Simulation summary

According to RPBE, TiTaMoAl9 (Fmm2) has a volume of 16 Å³/atom.
At the r²SCAN level, B3 BeS shows a volume of 14 Å³/atom.
At the GGA-PBE level, MnP-type NiSi (Pnma) shows a volume of 12 Å³/atom. In the lab, it shows a volume of 12.10 Å³/atom (diffraction).
According to optB88-vdW, CsCl-type OsSi ([110], [001] shear strain component = +1.5%) has a lowest optical phonon at the zone centre (negative if imaginary) of 200.4 cm⁻¹.
According to r²SCAN, NbTa₂N₃ (P6̄, #174) has a lattice constant a of 5.215 Å, a lattice constant c of 2.915 Å, a density of 12.02 g/cm³ and a mean distance to the nearest neighbour of 2.081 Å.
According to PET-OMat-S (machine-learned potential), Co₂GdGe₂ (I4/mmm, #139) has a volume of 16 Å³/atom.
According to GGA-PBE, Al₂GaB₃N₆ (Cm, #8) ([100] axis strained uniaxially by -1.5%) has a calculated smallest direct gap of 4.343 eV.
According to GGA-PBE, TaHf₂VO₈ (P2/m, #10) has a density of 8.219 g/cm³, a mean distance to the nearest neighbour of 2.006 Å, a lattice constant a of 4.778 Å, a lattice constant c of 9.584 Å, a β of the conventional cell of 90.78 ° and a mean distance from the Hf site to its 6 nearest neighbours of 2.104 Å.